Within DFT-r2SCAN, tetragonal GaHMn3 in P4mm is found to have a density of 6.97 g/cm³, an energy above competing phases of -38 meV/atom, a cohesive energy of 3.14 eV/atom and a states at Fermi level of 0.46 per eV per atom.

Within DFT-r2SCAN, orthorhombic Al2Ba3Ge2 in Immm is found to have a net magnetic moment of 0.00 μB/atom.

Within DFT-HSE06, orthorhombic Cd2S3Zn in Cmc21 is found to have a theoretical band gap of 2.48 eV.

Within linear response in PBEsol, CTi2Tl MAX phase is found to have an electron-phonon coupling λ of 0.13.

orthorhombic Li5N2Ni in Pmmm was studied in DFT-r2SCAN, where its density equals 2.40 g/cm³, its cohesive energy equals 3.17 eV/atom and its states at Fermi level equals 0.09 per eV per atom.

Pd5HgSb in P4/mmm was studied in DFT-r2SCAN, where its phonon-limited resistivity at 300 K along the best direction in r2SCAN equals 8.21 μΩ cm.

Within DFT-r2SCAN, Cs2Pb2Si4O11 in C2 is found to have an energy above competing phases of 19 meV/atom.

WO3 in Ima2 was studied in r2SCAN+U, where its density equals 7.11 g/cm³. In the lab, WO3 (P21/c) shows a density of 7.16 g/cm³.

cubic Cl6MgRa2 in Fm-3m was studied in DFT (LDA), where its depth of absorption at 30.4 nm by TDDFT equals 147.9 nm, its depth of absorption at 58.4 nm by TDDFT equals 7.3 nm, its reflectance at 30.4 nm by TDDFT equals 0.37 %, its reflectance at 58.4 nm by TDDFT equals 20.2 % and its depth of absorption at 30.4 nm over that at 58.4 nm equals 20.3.

trigonal EuF6NaSn in P3 was studied in r2SCAN+rVV10, where its largest atomic moment equals 6.15 μB, its magnetisation equals 0.59 T, its size of the spin polarisation at Fermi level equals 99 % and its lead of parallel spins over the best other order equals 5 meV per magnetic atom.

Within r2SCAN+rVV10, KCrSnSe4 in Pm is found to have a largest atomic moment of 2.91 μB, a magnetisation of 0.00 T and a lead of parallel spins over the best other order of -21 meV per magnetic atom.

orthorhombic Cd3P2S2Sn in Pmc21 was studied in r2SCAN+rVV10, where its density-of-states mass of the electrons equals 0.12 mₑ, its electron mass in the lightest direction equals 0.10 mₑ, its electron mass in the heaviest direction equals 0.17 mₑ, its electrons' distance to the next band at their edge equals 0.60 eV, its density-of-states mass of the holes equals 0.99 mₑ and its hole mass in the lightest direction equals 0.21 mₑ.

orthorhombic BNbNi2O6 in Pnma was studied in DFT-r2SCAN, where its formation energy equals -2.16 eV/atom.

Within DFT-r2SCAN, orthorhombic AuHgMg4 in Pmc21 is found to have a volume of 19.8 Å³/atom.

Within DFT-r2SCAN, triclinic NbO10P3 in P-1 is found to have a net magnetic moment of 0.00 μB/atom.

Within DFT-PBE, Sc3Re2Ga3 in P63/mcm is found to have a volume of 17.4 Å³/atom.

rhombohedral FOPr was studied in DFT-HSE06 (remark: 4f levels left out), where its theoretical least direct gap equals 5.94 eV.

Within r2SCAN+rVV10, Li3Au in Fm-3m is found to have a volume of 15.1 Å³/atom. In experiments on it, the volume is 15.64 Å³/atom (diffraction).

rhombohedral Au3KRb2Sb2 in R-3m was studied in r2SCAN, of the electrons alone, at long wavelengths, where its birefringence equals 0.277 and its refractive index equals 2.885.

Within optB86b-vdW, InSnSeCl in Pmn21 is found to have a net magnetic moment of 0.00 μB/atom.

Within DFT-HSE06, tetragonal O2Se in P41212 is found to have a theoretical band gap of 3.87 eV.

Within r2SCAN+rVV10, YGeS in P4/nmm is found to have a volume of 20.7 Å³/atom.

CaAlSiH in P4/nmm was studied in anisotropic Eliashberg theory in PBEsol, where its superconducting temperature by anisotropic Eliashberg theory equals 0.0 K.

Within r2SCAN+rVV10, orthorhombic CuMgSb in Pnma (no spin) is found to have a formation energy of -0.24 eV/atom.

Within r2SCAN, for the best-conducting or the mean polarisation, trigonal Ge3Li4Mg2Pt3 in P3m1 is found to have an energy of the lowest plasmon for the best-conducting or the mean polarisation of 2.40 eV.

rhombohedral FeLiNi2O6 in R3 was studied in r2SCAN+U, where its formation energy equals -1.20 eV/atom.

Within r2SCAN+rVV10, tetragonal CuKTe2 in P4/mbm is found to have a lowest optical vibration at Γ of 24 cm⁻¹ and a highest vibration at Γ, with the longitudinal shift of 250 cm⁻¹.

Within r2SCAN+D4, ZrCl3 in R-3c is found to have a volume of 28.4 Å³/atom. Experimentally, ZrCl3 (C2/m) has a volume of 40.84 Å³/atom (diffraction).

cubic GeP4Sr4 in P-43n was studied in r2SCAN+rVV10, where its net magnetic moment equals 0.00 μB/atom.

Within r2SCAN+rVV10, PbLuCuS3 in Cmcm is found to have a lowest optical vibration at Γ of 18 cm⁻¹ and a highest vibration at Γ, with the longitudinal shift of 310 cm⁻¹.

Within DFT-PBEsol, tetragonal Ag2LaSi2 in I4/mmm is found to have a resistivity at 300 K of a square wire 8 nm wide of 31.3 μΩ cm.

orthorhombic CoH4Y in Cmcm was studied in DFT-r2SCAN, where its volume equals 8.2 Å³/atom.